Task: estimate the DD-r2SCANH with spin-orbit coupling result for Zn$_3$BeTe$_4$ (space group P$\bar{4}$3m).
Answer: theoretical E$_{gap}$ 2.71 eV

Experimentally, CuInS2 (I-42d) has a band gap of 1.55 eV (chalcopyrite, direct).
Q: What does HSE06 hybrid DFT give for roquesite (copper indium sulfide)?
A: The theoretical E$_{gap}$ is 1.19 eV.

Task: estimate the r2SCAN meta-GGA result for Co$_3$Ni$_5$ (space group P2/m).
Answer: theoretical E$_{gap}$ 0.00 eV

In the lab, Ba5(BO3)3F (Pnma) shows an optical gap of 5.3 eV (orthorhombic, Sr5(BO3)3F type, single crystal, 300 K, optical absorption).
Task: estimate the HSE06 hybrid DFT result for Ba$_5$(BO$_3$)$_3$F (space group Pnma).
Answer: theoretical E$_{gap}$ 5.68 eV

Q: What does G0W0 with spin-orbit coupling give for Rb$_2$InGe$_4$As$_7$ (space group Cm)?
A: The theoretical E$_{gap}$ is 1.10 eV.

Task: estimate the HSE06 hybrid DFT result for strontium vanadate fluorapatite (Sr$_5$V$_3$O$_{12}$F).
Answer: theoretical E$_{gap}$ 5.67 eV

In the lab, PbTe (rock salt, Fm-3m) shows a band gap of 0.19 eV (4 K, earlier experiment).
Task: estimate the HSEsol result for rock-salt lead telluride (spin-restricted).
Answer: theoretical E$_{gap}$ 1.02 eV

Q: What does HSE06 hybrid DFT give for RbBC4N4 (space group I41/a)?
A: The theoretical E$_{gap}$ is 7.75 eV.

Task: estimate the r2SCAN meta-GGA result for NaYTe$_4$ (space group P4/nbm).
Answer: theoretical E$_{gap}$ 0.29 eV

Q: What does G0W0 with spin-orbit coupling give for AgHg$_2$BSe$_4$ (space group I$\bar{4}$2m)?
A: The theoretical E$_{gap}$ is 0.72 eV.

Q: What does r2SCAN meta-GGA give for YThIr$_2$ (space group Amm2)?
A: The theoretical E$_{gap}$ is 0.00 eV.

Task: estimate the HSE06 hybrid DFT result for Ag$_3$In(PO$_4$)$_2$ (space group C2/m).
Answer: theoretical E$_{gap}$ 2.98 eV